Computed values

- hexagonal boron nitride in No. 187, 2D sheet, N = 2 layers: r²SCAN (remark: doubtful) ionisation energy 6.1 eV
- Ge2Sn in P-3m1, (11-20) surface, 4.2 Å film, hydrogen-capped: r²SCAN ionisation energy 5.1 eV
- tetragonal Sr$_{2}$HfTiO$_{6}$ in No. 87, (100) surface plane, d$_{slab}$ = 5.7 Å: PBE ionisation energy 5.3 eV
- ZnBi in Pbca, (010) surface, 7.9 Å film: revPBE+D3(BJ) ionisation energy 4.1 eV
- zirconium nitride chloride, 2D sheet: PBEsol ionisation energy 6.6 eV
- rhombohedral ScInO$_{3}$ in No. 161, (11$\bar{2}$0) surface plane, d$_{slab}$ = 10.8 Å: PBEsol ionisation energy 6.6 eV
- Ga2SeS, sheet: PBE ionisation energy 6.0 eV
- beta-gallium(III) selenide in No. 9, (010) surface plane, d$_{slab}$ = 18.0 Å: BLYP ionisation energy 5.2 eV
- rhombohedral cesium hexafluorobromate in No. 148, (11$\bar{2}$0) surface plane, d$_{slab}$ = 4.0 Å: r2SCAN+D3(BJ) ionisation energy 8.3 eV
- Ga2TeSe in P63mc, sheet, 3 layers: LDA (remark: doubtful) ionisation energy 5.6 eV
- hexagonal Cs$_{6}$O$_{2}$ICl in No. 187, (11$\bar{2}$0) surface plane, d$_{slab}$ = 16.2 Å: LDA ionisation energy 2.4 eV
- monoclinic Mo$_{4}$Se$_{5}$S$_{3}$ in No. 8, 2D sheet, N = 2 layers: r²SCAN (remark: doubtful) ionisation energy 5.2 eV
- rhombohedral Al$_{2}$SeS in No. 160, 2D sheet, N = 3 layers: r2SCAN+D3(BJ) ionisation energy 5.9 eV
- monoclinic Ge$_{2}$SSe in No. 11, 2D sheet, N = 3 layers: PBE0@PBE ionisation energy 5.2 eV; vs expt.: Ge2SSe (alloy, Pnma): ionisation energy = 5.6 eV (XPS)
- theta-alumina in No. 12, (110) surface plane, d$_{slab}$ = 11.3 Å: LDA ionisation energy 5.7 eV
- GaP, (110) film, about 10 Å thick, with As for the outermost P: PBE ionisation energy 4.9 eV